Simulation summary

Q: What does DFT-r2SCAN give for Au2BeGa2 (P3m1)?
A: The formation energy is -0.06 eV per atom.

Q: What does DFT-r2SCAN give for LiMgAlF₆ (P321)?
A: The volume is 10.0 Å³ per atom.

Q: What does DFT-r2SCAN give for ScRh3B2 (P6/mmm)?
A: The density is 8.28 g/cm³, the cohesive energy is 6.17 eV/atom and the states at Fermi level is 0.374 per eV per atom.

Q: What does DFT-r2SCAN give for CaLaCoO4 (C2/m)?
A: The density is 5.92 g/cm³, the energy above competing phases is 35 meV/atom and the cohesive energy is 5.87 eV/atom.

Task: estimate the DFT-PBE result for LaCo₂Ir₃ (P6/mmm).
Answer: largest atomic moment 1.35 μB, magnetisation 0.00 T, size of the spin polarisation at Fermi level 0.0 % and lead of parallel spins over the best other order -31 meV per magnetic atom

Q: What does DFT-r2SCAN give for ZrWC₂ (P6₃/mmc)?
A: The density is 10.76 g/cm³, the cohesive energy is 7.73 eV/atom and the states at Fermi level is 0.091 per eV per atom.

Task: estimate the DFT-r2SCAN result for SrZn₂Ga₂ (I4/mmm).
Answer: volume 20.1 Å³ per atom

Task: estimate the r2SCAN+rVV10 result for AgSbTe₂ (I-42d).
Answer: magnetic moment 0.00 μB per atom

Q: What does DFT-r2SCAN give for Tl₂Ba₂CaNi₂O₈ (I4/mmm)?
A: The magnetic moment is 0.09 μB per atom.

Task: estimate the DFT-r2SCAN result for HfZrCuP₂ (P-3m1).
Answer: density 8.10 g/cm³, energy above competing phases 129 meV/atom, cohesive energy 5.61 eV/atom and states at Fermi level 0.42 per eV per atom

Q: What does r2SCAN+U give for spinel CoCr₂O₄ (Fd-3m)?
A: The bulk modulus is 198 GPa.
As measured, CoCr2O4 (Fd-3m) has a bulk modulus of 209 GPa (powder, synchrotron XRD in diamond anvil cell).

Q: What does DFT-r2SCAN give for Hg₃Ga₆S₁₁ (P1)?
A: The density is 4.84 g/cm³, the energy above competing phases is 53 meV/atom and the cohesive energy is 3.17 eV/atom.

Task: estimate the DFT-PBE result for YCuS2 (R-3m).
Answer: volume 25.8 Å³ per atom
In the lab, YCuS2 (Pnma) shows a volume of 21.06 Å³/atom (diffraction).

Task: estimate the DFT-PBE result for DyOs4B4 (P42/n).
Answer: volume 12.7 Å³ per atom

Task: estimate the DFT-r2SCAN result for GaThTaO6 (Cm).
Answer: formation energy -3.14 eV per atom

Task: estimate the DFT-PBE result for Li2MnF4 (Pmn21).
Answer: formation energy -2.62 eV per atom

Task: estimate the r2SCAN+U result for Co2O(PO4) (C2/c).
Answer: largest atomic moment 2.93 μB, magnetisation 0.00 T and lead of parallel spins over the best other order -121 meV per magnetic atom

Task: estimate the DFT-r2SCAN result for La₂ThTi₂N₆ (I4/mmm) (spin-restricted).
Answer: formation energy -1.83 eV per atom

Task: estimate the r2SCAN+rVV10 result for Tl₂BaSnSe₄ (I-42m).
Answer: density 6.77 g/cm³ and cohesive energy 3.62 eV/atom

Task: estimate the r2SCAN+rVV10 result for CsRb₂Bi (Fm-3m).
Answer: calculated least direct gap 1.02 eV

Task: estimate the DFT-r2SCAN result for Pt₂Te₃ (R-3m) (wavelength: 633, thickness: 10).
Answer: chroma C* 8, share of sunlight that a flat surface absorbs 34 %, share of daylight that a film 10 nm thick passes 21 % and width of the hyperbolic range of photon energy 0.00 eV

Q: What does DFT-r2SCAN give for K2CdSnTe4 (I-42m)?
A: The formation energy is -0.79 eV per atom.

Q: What does HSEsol give for TlAu3Se2 (P-3m1)?
A: The volume is 26.7 Å³ per atom.

Task: estimate the DFT-PBEsol result for Th₃U₂Pd₂Pt₁₃ (P4/mmm).
Answer: energy to lift an f electron into the empty bands, in the Hubbard-I limit 3.8 eV